Computed values

formula; symmetry; case; method; remark; result; observed
LiErSe2; R-3m, #166; -; HSEsol; -; largest spin moment on one atom 3.002 μB; -
K3MgCo2F9; P4/mmm; -; PBE+U; -; largest spin moment on one atom 2.800 μB; -
MgFe2O4; Cmcm; -; WC; -; largest spin moment on one atom 3.670 μB; MgFe2O4 (spinel, Fd-3m): ordered moment = 3.89 μB (for Fe, Fe3+ on tetrahedral A site, 14 mol% Mg on A sites, neutron diffraction)
rutile VO2; P42/mnm; -; DFT-PBEsol; doubtful; largest spin moment on one atom 0.802 μB; -
CoV2P4O14; P-1; -; PBE+U; -; largest spin moment on one atom 2.780 μB; -
Ba2Mn3O5; C2/m, #12; -; PBE+U; -; largest spin moment on one atom 4.520 μB; -
cubic perovskite LaCoO3; -; 10 GPa; HSEsol; doubtful; largest spin moment on one atom 0.005 μB; -
WCrO6; P4/mmm, #123; under biaxial strain of -1% in the (001) plane; DFT-PBE; doubtful; "largest spin moment on one atom 0.098 μB; energy relative to the unstrained cell 4.801 meV/atom"; -
WCo2Al; Fm-3m, #225; ferromagnetic order; DFT-PBEsol; -; largest spin moment on one atom 0.830 μB; -
GdCo12B6; R-3m, #166; -; PBE+U; -; largest spin moment on one atom 6.930 μB; ordered moment = 6.9 μB (for Gd, 4 K, neutron diffraction)
RbNiBr3; P63/mmc, #194; lattice parameters set to RbNiCl3 values; DFT-PBE; -; largest spin moment on one atom 1.359 μB; -
rhombohedral CrCl3; R-3, #148; -; DFT (r2SCAN); -; largest spin moment on one atom 2.697 μB; ordered moment = 2.86 μB (for Cr, at 5.5 K, by neutron diffraction, on a single crystal)